With r2SCAN+U, we obtain for TlSr2MnO5 [P4/mmm] a theoretical band gap Eg of 1.36 eV.

With rev-vdW-DF2, we obtain for RbH2PO4 [P1] a theoretical band gap Eg of 4.94 eV.

Calculations on Er2O2(CN2) [P-3m1] with HSE06 hybrid DFT (remark: 4f levels left out) yield a theoretical band gap Eg of 5.31 eV.

With DFT (PBE), we obtain for W3Tc [Pm-3n] a theoretical band gap Eg of 0.00 eV.

With r2SCAN meta-GGA, we obtain for CaPtIn2 [Cmcm] a theoretical band gap Eg of 0.00 eV. Experiment gives it a band gap of 0 eV (metallic, no gap).

Calculations on (H3O)MgF3·6H2O [P31c] with r2SCAN+D3 yield a theoretical band gap Eg of 5.97 eV.

With DD-RSH-CAM with spin-orbit coupling, we obtain for Li2SrCaH6 [P4/mmm] a theoretical band gap Eg of 2.91 eV.

Calculations on ThCr2Si2-type BaRu2As2 with HSE06 hybrid DFT yield a theoretical band gap Eg of 0.00 eV. Measurements on it find a band gap of 0 eV (a metal, no gap).

With HSE06 hybrid DFT, we obtain for Li3TaO4 [P2/c] a theoretical band gap Eg of 6.17 eV. As measured, Li3TaO4 (alloy, Fm-3m) has a band gap of 4.65 eV.

With HSE06 hybrid DFT, we obtain for Sn3Ir2Te3 [R-3] a theoretical band gap Eg of 0.60 eV.

Calculations on LiLaSiO4 [I-4] with HSE06 hybrid DFT yield a theoretical band gap Eg of 6.73 eV.

Calculations on Pb3ZrF10 [Cmcm] with DD-r2SCANH with spin-orbit coupling yield a theoretical band gap Eg of 7.35 eV.

With HSE06 hybrid DFT, we obtain for SrHfO3 [R-3c] a theoretical band gap Eg of 5.77 eV. Experimentally, SrHfO3 (cubic perovskite, Pm-3m) has a band gap of 6.1 eV.

With r2SCAN meta-GGA, we obtain for SrCa2MoO6 [R3] (spin-restricted) a theoretical band gap Eg of 3.09 eV.

With HSE06 hybrid DFT, we obtain for LiTaOF4 [C2/c] a theoretical band gap Eg of 6.12 eV.

Calculations on TiFeAs [P4/nmm] with HSE06 hybrid DFT yield a theoretical band gap Eg of 0.00 eV.

Calculations on KCN [R-3m] with HSE06 hybrid DFT yield a theoretical band gap Eg of 6.53 eV.

Calculations on Pb5Bi2O8 [I4/mmm] with r2SCAN+rVV10 yield a theoretical band gap Eg of 1.02 eV.

Calculations on CdI2-type CoBr2 with r2SCAN+rVV10 yield a theoretical band gap Eg of 1.48 eV. Experiment gives CoBr2 (P-3m1) a band gap of 3.0 eV (film, 1 layer, scanning tunnelling spectroscopy).

Calculations on Zn2GaZr2N5 [R3m] with evGW0 yield a theoretical band gap Eg of 3.16 eV.

Calculations on KAlS2 [I-4] with r2SCAN+rVV10 yield a theoretical band gap Eg of 3.09 eV.

With an optimally tuned hybrid with spin-orbit coupling, we obtain for Cs2PtAs2 [Cmcm] a theoretical band gap Eg of 2.07 eV.

With r2SCAN meta-GGA, we obtain for KAgF3 [Pm-3m] a theoretical band gap Eg of 0.00 eV.

Calculations on CrNiP2 [P21/m] with r2SCAN meta-GGA yield a theoretical band gap Eg of 0.00 eV.

Calculations on BaEuBe2Si2 [P-3m1] with r2SCAN meta-GGA yield a theoretical band gap Eg of 0.00 eV.

Calculations on KBiO2 [Fdd2] with r2SCAN+rVV10 yield a theoretical band gap Eg of 2.99 eV.

With HSEsol, we obtain for Ag3Mg8Al3S14 [P21] a theoretical band gap Eg of 3.73 eV.

With HSE06 hybrid DFT, we obtain for KYO2 [R-3m] a theoretical band gap Eg of 5.62 eV.

With HSE06 hybrid DFT, we obtain for AlHTe [R-3] a theoretical band gap Eg of 3.63 eV.

With DD-r2SCANH with spin-orbit coupling, we obtain for SrP2O6 [Pc] a theoretical band gap Eg of 9.55 eV. In the lab, SrP2O6 (amorphous) shows an optical gap of 6.8 eV (metaphosphate glass, thin sample, edge at 180 nm, VUV transmission edge).

With DD-RSH-CAM with spin-orbit coupling, we obtain for LuGeSe3 [R-3] a theoretical band gap Eg of 2.36 eV.

Calculations on YFeI [P4/nmm] with r2SCAN+rVV10 yield a theoretical band gap Eg of 0.00 eV.